formula & symmetry & case & functional & remark & result & measured \\
\hline
gallium aluminum antimonide (GaAlSb$_2$) & R3m & - & DFT-PBEsol & - & θ$_D$^el 267.3 K & - \\
NaInS2 & R-3m & +3% biaxial strain in the (0001) plane & HSE06@PBE & - & calculated smallest direct gap 2.863 eV & - \\
MgI$_2$O$_6$ & P3 & -1.6% (0001) biaxial strain & PBE+D3(BJ) & - & strain-induced change in total energy 2.856 meV per atom; mean in-plane stress σ$_∥$ (positive = tensile) -1.908 GPa & - \\
CoCuAl2 & R3m & +3% biaxial strain in the (10-10) plane & EAM (force field) & - & strain-induced change in total energy 10.01 meV per atom; mean in-plane stress σ$_∥$ (positive = tensile) 3.552 GPa & - \\
copper indium gallium oxide (Cu$_2$InGaO$_4$) & P$\bar{3}$m1 & - & PBEsol+U & - & calculated smallest direct gap 1.397 eV & - \\
C$_3$Si$_5$ & P3m1 & - & PET-MAD-S 1.6 (machine-learned potential) & - & E$_f$ 0.59 eV per atom & - \\
tungsten molybdenum sulfide (WMoS$_4$) & - & isolated sheet & DFT (LDA) & - & minimum optical phonon frequency ω$_{min}$ at the Γ point (imaginary modes negative) 145.9 cm⁻¹ & - \\
hexagonal zinc(II) selenide & - & - & MACE-MPA-0 (machine-learned potential) & - & V/N 23.8 Å^3/atom & volume = 22.39 Å³/atom (diffraction) \\
AlGaPAs & Pmc2$_1$ & 0.5 GPa & HSE06@PBE & - & calculated E$_{gap}$ 1.80 eV & - \\
Fe-Co-Pt compound FeCoPt$_2$ & F$\bar{4}$3m & - & DFT-r2SCAN & - & E$_f$ -0.08 eV per atom & - \\
HgZnSSe & R3m & uniaxial [0001] strain of -1% & Stillinger-Weber (force field) & - & V/N 23.9 Å^3/atom & - \\
GeSi3O8 & C2 & +1.6% biaxial strain in the (001) plane & DFT (LDA) & - & unit cell dimension a 7.060 angstrom; unit-cell parameter b 7.049 angstrom; c-axis length 6.843 angstrom; ρ 2.778 g/cm³; ⟨d$_{NN}$⟩ 1.623 angstrom; min. Si–1NN distance 1.609 angstrom & - \\
MoSTe & - & sheet, -2% uniaxial strain along a shortest lattice vector & DFT-PBE & - & ⟨d$_{NN}$⟩ 2.525 angstrom; separation of the outermost nuclei along the surface normal 3.403 angstrom; min. Mo–1NN distance 2.426 angstrom; maximum first-shell Mo–neighbour separation r$_{max}$ 2.737 angstrom; resulting in-plane strain in the transverse direction 0.446 % & - \\
TiZrPTe2 & - & sheet & DFT-PBEsol & - & vacuum work function 5.03 eV & - \\
aluminum indium nitride (Al$_3$InN$_4$) & I4/mmm & uniaxial [001] strain of +1.2% & DFT-r2SCAN & - & strain-induced change in total energy 1.308 meV per atom; uniaxial normal stress (compression negative) 3.727 GPa & - \\
CdHgSSe & R3m & (0001) plane strained biaxially by -4.5%, remaining dimensions unchanged & WC & - & calculated E$_{gap}$ 0.00 eV & - \\
Hg$_5$S$_2$Se$_2$Te & C222 & - & PET-OMat-S (machine-learned potential) & - & transverse acoustic velocity v$_T$ in polycrystalline form 1.412 km/s; θ$_D$^el 151.3 K & - \\
VSiC$_2$ & P6$_3$mc & - & DFT-PBEsol & - & bulk modulus B$_0$ 211 GPa & - \\
TaSbS$_5$ & P2/m & - & DFT-PBE & - & DOS near E$_F$ (about ±0.4 eV) 0.299 states/eV per atom & - \\
molybdenum tungsten sulfide (MoW$_3$S$_8$) & Imm2 & - & PBE+D3(BJ) & - & hole effective mass m$_h$* harmonically averaged over directions 0.661 mₑ & - \\
vanadium tin sulfide (V$_3$SnS$_8$) & - & isolated sheet & DFT-PBEsol & doubtful & DOS near E$_F$ (about ±0.2 eV) 0.552 states/eV per atom & - \\
Li2AgBr3 & C2/m & - & DFT-PBE & - & ρ 4.434 g/cm³; ⟨d$_{NN}$⟩ 2.781 angstrom; unit cell dimension a 6.929 angstrom; unit-cell parameter b 11.99 angstrom; c-axis length 6.921 angstrom; β (conventional cell) 109.6 deg & - \\
copper indium gallium oxide (Cu$_3$In$_2$GaO$_6$) & P$\bar{3}$m1 & - & PBEsol+U & - & electron effective mass m* 0.39 mₑ & - \\
CuInNCl & R3m & - & DFT (LDA) & doubtful & DOS near E$_F$ (about ±0.2 eV) 0.107 states/eV per atom & - \\
zincblende gallium(III) phosphide & F$\bar{4}$3m & - & PET-OMAD-S (machine-learned potential) & - & bulk modulus B$_0$ 78 GPa & bulk modulus = 89 GPa (cubic) \\
barium copper arsenide (BaCu$_2$As$_2$) & I4/mmm & - & DFT-PBE & - & V/N 21.0 Å^3/atom & - \\
rutile TiO2 & P42/mnm & -0.5% biaxial strain in the (001) plane & GFN1-xTB (tight binding) & - & strain-induced change in total energy 0.361 meV per atom; mean in-plane stress σ$_∥$ (positive = tensile) -1.257 GPa & - \\
Ca$_6$O$_4$SeS & P$\bar{3}$m1 & - & DFT-PBEsol & - & hole effective mass m$_h$* harmonically averaged over directions 0.552 mₑ & - \\
Hg4SSeTe2 & P3m1, No. 156 & - & Stillinger-Weber (force field) & - & G$_{VRH}$ 16.25 GPa; polycrystalline Young's modulus (Hill) 43.87 GPa; C$_{11}$ 70.05 GPa; C$_{12}$ 38.87 GPa; C$_{13}$ 35.87 GPa; C$_{33}$ 77.37 GPa & - \\
NaMgHBr$_2$ & Pmmm & 2 GPa & DFT-PBEsol & - & unit cell dimension a 3.645 angstrom; unit-cell parameter b 3.683 angstrom; c-axis length 7.322 angstrom; ρ 3.516 g/cm³; ⟨d$_{NN}$⟩ 2.426 angstrom; min. H–1NN distance 1.822 angstrom & - \\
Nb$_4$CN$_3$ & Pm$\bar{3}$m & - & DFT-PBEsol & doubtful & DOS near E$_F$ (about ±0.2 eV) 0.500 states/eV per atom & - \\
ZrMoSiGe & Pmmm & 12 GPa & DFT-r2SCAN & - & maximum first-shell Mo–neighbour separation r$_{max}$ 2.996 angstrom; ΔV/V$_0$ -6.858 % & - \\